PBEsol gives Cd<sub>3</sub>PBrI<sub>2</sub> [#6] (-1.5% strain applied along the [010] axis) (remark: doubtful) an average high-frequency dielectric constant of 5.538 and a static refractive index n(0) averaged over directions of 2.353.
PBEsol gives HgMg<sub>3</sub>O<sub>4</sub> [#12] (remark: doubtful) an average high-frequency dielectric constant of 4.667 and a static refractive index n(0) averaged over directions of 2.160.
r2SCAN+D4 predicts that BiTlNa<sub>2</sub>IBr<sub>5</sub> [#1] has an average high-frequency dielectric constant of 3.911 and a static refractive index n(0) averaged over directions of 1.978.
r²SCAN gives CaCd2Sb2 [P-3m1] (remark: doubtful) an average high-frequency dielectric constant of 13.45, an average κ<sub>L</sub> at 300 K of 2.039 W/mK, a κ<sub>lat</sub> ⊥ c at 300 K of 2.192 W/mK, a c-axis phonon thermal conductivity κ<sub>ph</sub> at T = 300 K of 1.733 W/mK, a direction-averaged lattice contribution to the thermal conductivity at 300 K with every element isotopically pure of 2.048 W/mK and a static refractive index n(0) averaged over directions of 3.668. Experimentally, it has a thermal conductivity of 1.06 W/(m K) (295 K, less the electrons' part, measured total less a negligible Wiedemann-Franz part).
r²SCAN predicts that Co4P4SeS3 [R3] has an average high-frequency dielectric constant of 17.59 and a static refractive index n(0) averaged over directions of 4.194.
r²SCAN gives Mo3WO12 [Cm] (-1.2% biaxial strain in the (001) plane) (remark: doubtful) an average high-frequency dielectric constant of 5.239 and a static refractive index n(0) averaged over directions of 2.289.
r2SCAN+D3(BJ)-ATM predicts that Tl6WO12 [R-3] (on the lattice of Sc6WO12) (remark: doubtful) has an average high-frequency dielectric constant of 5.927 and a static refractive index n(0) averaged over directions of 2.435.
PBEsol predicts that Cs<sub>6</sub>OTe<sub>2</sub> [#164] has an average high-frequency dielectric constant of 4.660, an average κ<sub>L</sub> at 300 K of 0.292 W/mK, a κ<sub>lat</sub> ⊥ c at 300 K of 0.316 W/mK, a c-axis phonon thermal conductivity κ<sub>ph</sub> at T = 300 K of 0.246 W/mK, a direction-averaged lattice contribution to the thermal conductivity at 300 K with every element isotopically pure of 0.293 W/mK and a static refractive index n(0) averaged over directions of 2.159.
PBEsol gives NaO [C2/m] an average high-frequency dielectric constant of 2.503 and a static refractive index n(0) averaged over directions of 1.582.
AK13 gives zircon-type VScO<sub>4</sub> an average high-frequency dielectric constant of 4.649, a static refractive index n(0) averaged over directions of 2.156 and a birefringence (n<sub>e</sub> − n<sub>o</sub>) of 0.198.
EV93 gives CdZn5Te6 [P3m1] (on the lattice of MgZn5Te6) an average high-frequency dielectric constant of 7.790 and a static refractive index n(0) averaged over directions of 2.791.
r2SCAN+D3(BJ) gives AgBa<sub>4</sub>LiC<sub>2</sub>O<sub>10</sub> [#121] an average high-frequency dielectric constant of 3.645, a static refractive index n(0) averaged over directions of 1.909 and a birefringence (n<sub>e</sub> − n<sub>o</sub>) of -0.099.
PBEsol predicts that AgAl3As2Te2 [P-4m2] (+0.8% biaxial strain in the (100) plane) (remark: doubtful) has an average high-frequency dielectric constant of 9.623 and a static refractive index n(0) averaged over directions of 3.102.
PBEsol gives RbKAuAs [P21/m] (-2.25% biaxial strain in the (010) plane) (remark: doubtful) an average high-frequency dielectric constant of 7.186 and a static refractive index n(0) averaged over directions of 2.681.
r2SCAN+D3(BJ) gives Nb<sub>2</sub>Ca<sub>2</sub>O<sub>7</sub> [#12] an average high-frequency dielectric constant of 3.382 and a static refractive index n(0) averaged over directions of 1.839. When Nb2Ca2O7 (P21) is measured, the refractive index is 1.97 (single crystal, least principal value).
BLYP predicts that SrBa<sub>2</sub>SO<sub>6</sub> [#225] has an average high-frequency dielectric constant of 4.006, a static refractive index n(0) averaged over directions of 2.002 and a birefringence (n<sub>e</sub> − n<sub>o</sub>) of 0.000.
r²SCAN gives BiLi<sub>2</sub>Cs [#59] (remark: doubtful) an average high-frequency dielectric constant of 6.451 and a static refractive index n(0) averaged over directions of 2.540.
r²SCAN gives YK<sub>2</sub>O<sub>6</sub>Br [#225] (in the K<sub>2</sub>YO<sub>6</sub>I lattice) (remark: doubtful) an average high-frequency dielectric constant of 3.941 and a static refractive index n(0) averaged over directions of 1.985.
PBEsol predicts that TiHfSi<sub>2</sub>C<sub>4</sub> [#156] (remark: doubtful) has an average high-frequency dielectric constant of 12.84 and a static refractive index n(0) averaged over directions of 3.583.
r²SCAN predicts that In3GaAl2P2As4 [P1] (remark: doubtful) has an average high-frequency dielectric constant of 9.867 and a static refractive index n(0) averaged over directions of 3.141.
r²SCAN predicts that SnCuYSe<sub>3</sub> [#40] has an average high-frequency dielectric constant of 9.290 and a static refractive index n(0) averaged over directions of 3.048.
PBEsol gives CsLi3Cl4 [Cmmm] an average high-frequency dielectric constant of 2.934 and a static refractive index n(0) averaged over directions of 1.713.
PBEsol gives CdS [#186] (at 6 GPa) (remark: doubtful) an average high-frequency dielectric constant of 6.315 and a static refractive index n(0) averaged over directions of 2.513. In experiments on CdS (greenockite) at ambient pressure, the refractive index is 2.43 (at 671 nm, lithium light). In experiments on CdS (wurtzite, P63mc) at ambient pressure, the electronic permittivity is 5.4.
LDA gives orthorhombic NbKO<sub>3</sub> (under biaxial strain of -1.6% in the (010) plane) an average high-frequency dielectric constant of 5.403 and a static refractive index n(0) averaged over directions of 2.325. Measurements on unstrained NbKO3 (Amm2) find an electronic permittivity of 4.69 and a refractive index of 2.2912 (single crystal, at 600 nm).